{"formula": "MgLa2GeO6", "sg": "R-3", "case": "+2% uniaxial strain along [11-20]", "xc": "DFT-PBEsol", "static dielectric constant κ": 28}
{"formula": "LaS₂ (lanthanum disulfide)", "sg": "Immm", "xc": "DFT-PBEsol", "static dielectric constant κ": 15}
{"formula": "Na₈SF₆", "sg": "R-3", "xc": "DFT-PBEsol", "static dielectric constant κ": 6}
{"formula": "ZrRhP", "sg": "F-43m", "xc": "DFT-r2SCAN", "static dielectric constant κ": 21}
{"formula": "Na₂AlGaS₄", "sg": "I-42m", "xc": "DFT-PBEsol", "static dielectric constant κ": 12}
{"formula": "zinc blende gallium(III) nitride", "case": "-1.2% (110) biaxial strain", "observed": "unstrained GaN (zincblende, F-43m): static permittivity = 9.3", "xc": "DFT-PBEsol", "static dielectric constant κ": 10}
{"formula": "CsKBrI", "sg": "R3m", "xc": "DFT-r2SCAN", "static dielectric constant κ": 5}
{"formula": "Cs₃H₂Br", "sg": "P-3m1", "xc": "DFT-PBEsol", "static dielectric constant κ": 8}
{"formula": "SrAl₂Te₄", "sg": "I422", "case": "-1.5% (001) biaxial strain", "xc": "DFT-r2SCAN", "static dielectric constant κ": 11}
{"formula": "MgInAlS₄", "sg": "I-4", "xc": "r2SCAN+D4", "static dielectric constant κ": 7}
{"formula": "Ga₂Al₃P₃As₂", "sg": "R3m", "case": "biaxially strained by +1% in the (0001) plane, cell otherwise fixed", "xc": "DFT-r2SCAN", "static dielectric constant κ": 11}
{"formula": "ZnCdSi₂P₃As", "sg": "P1", "xc": "DFT-r2SCAN", "static dielectric constant κ": 12}
{"formula": "Ca₂LaNbO₆", "sg": "R3", "observed": "Ca2LaNbO6 (P21/c): static permittivity = 23 (ceramic, at microwave frequency)", "xc": "DFT-PBEsol", "static dielectric constant κ": 22}
{"formula": "chalcopyrite AGS", "case": "uniaxially strained by -1.5% along [001]", "observed": "unstrained AgGaS2 (I-42d): static permittivity = 8.41 (average over crystal directions)", "xc": "N12", "static dielectric constant κ": 9}
{"formula": "ordered In₀.₅Al₀.₅P", "sg": "P-4m2", "case": "-3% (100) biaxial strain", "xc": "DFT-r2SCAN", "remark": "doubtful", "static dielectric constant κ": 11}
{"formula": "Sr₂TaNO₃", "sg": "Cmcm", "case": "-3.6% (010) biaxial strain", "xc": "DFT-r2SCAN", "remark": "doubtful", "static dielectric constant κ": 57}
{"formula": "ZnCdP4", "sg": "Pc", "xc": "DFT-PBEsol", "static dielectric constant κ": 11}
{"formula": "Lu₃InS₆", "sg": "R3", "case": "in the unit cell of Y₃InS₆", "xc": "DFT-PBEsol", "static dielectric constant κ": 20}
{"formula": "Ba2CN2Br2", "sg": "C2/m", "case": "-1.5% biaxial strain in the (001) plane", "xc": "DFT-PBEsol", "static dielectric constant κ": 8}
{"formula": "KF₃", "sg": "R-3m", "xc": "DFT-PBEsol", "static dielectric constant κ": 8}
{"formula": "Rb₂SeI₄", "sg": "I4/mmm", "case": "in the unit cell of K₂SeI₄", "xc": "DFT-r2SCAN", "static dielectric constant κ": 7}
{"formula": "HfGeO₄ (hafnium germanate)", "sg": "Cmmm", "xc": "DFT-PBEsol", "static dielectric constant κ": 20}
{"formula": "Cd₂Be₂S₃Se", "sg": "R3m", "case": "uniaxially strained by -0.5% along [1-100]", "xc": "DFT-PBEsol", "static dielectric constant κ": 9}
{"formula": "MgZn₇S₄O₄", "sg": "Cm", "xc": "DFT-r2SCAN", "static dielectric constant κ": 9}